chromium aluminum phosphide (Cr6AlP) (Pm-3, no. 200) by AM05 → DOS near E_F (about ±0.2 eV) 0.645 states/eV per atom
intermetallic Y4Pd3Pt (P4/mmm, no. 123) by OFR2 → DOS near E_F (about ±0.2 eV) 0.575 states/eV per atom
intermetallic CoRuAgCu (Pmm2, no. 25) by SevenNet-0 (machine-learned potential) → E_form 0.4 eV/atom
LaInHgS3 (Cmcm) by HSE06 hybrid DFT → theoretical energy band gap 1.3 eV
B2AsBi (R3m, no. 160), cell parameters taken from B2AsSb by HSE06 hybrid DFT → theoretical minimum vertical band gap 1.061 eV
intermetallic ZrFeCo4 (F-43m, no. 216), -2.4% (001) biaxial strain by EAM (force field) → volume per atom 12 Å³ per atom
La5SbBi4 (I4/m, no. 87) by r2SCAN meta-GGA → E_form -1.4 eV/atom
neodymium scandium antimonide (NdScSb) (I4/mmm, no. 139) by LDA+U → DOS near E_F (about ±0.2 eV) 2.118 states/eV per atom, spin polarisation in the vicinity of the Fermi level 62.59 %, maximum site-projected spin moment 3.664 Bohr magnetons
titanium nickel germanide (TiNi6Ge) (P4/mmm, no. 123) by HSE06 hybrid DFT (remark: without LO-TO splitting) → maximum zone-center phonon frequency (no LO-TO splitting) 288 cm^-1
zinc-blende AlN, under 12 GPa by SCAN+rVV10 → volume per atom 10 Å³ per atom; vs expt.: AlN (P63mc) at ambient pressure: volume = 10.43 Å³/atom (diffraction)
intermetallic Cd2LuPt (Cmcm, no. 63), cell parameters taken from Cd2LaPt by r2SCAN meta-GGA → average nearest-neighbor distance 2.885 Å, average of the 13 shortest interatomic distances from the Lu site 3.335 Å
intermetallic Hf5CrMn6 (Immm, no. 71) by DFT (PBEsol) (remark: doubtful) → E_form -0.1 eV/atom